{"compound": "ordered WS1.5Se0.5", "space_group": "P3m1, #156", "system": "(0001) biaxial strain, ε = +0.5%", "method": "PBE+D3(BJ)", "remark": "without LO-TO splitting", "highest phonon wavenumber at q = 0 (without LO–TO splitting) [cm-1]": 428}
{"compound": "beta-CSi", "system": "+1% biaxial (111) strain at constant perpendicular cell length", "method": "DFT (PBEsol)", "remark": "without LO-TO splitting", "highest phonon wavenumber at q = 0 (without LO–TO splitting) [cm-1]": 777, "experiment": "unstrained CSi (3C (zinc blende), F-43m): highest zone-centre phonon = 797.5 cm⁻¹ (292 K, FTIR reflectance)"}